{"formula": "olivine lithium iron phosphate", "experiment": "saturation moment per atom 0.6286 μB (orthorhombic olivine, single crystal, in a saturating field, 5 K, pulsed-field magnetization)", "xc": "hybrid DFT (HSE06)", "remark": "in its own antiferromagnetic order", "net moment [μB/atom]": 0.00}
{"formula": "L12 Mn3Ir", "sg": "Pm-3m", "xc": "OFR2", "net moment [μB/atom]": 0.39}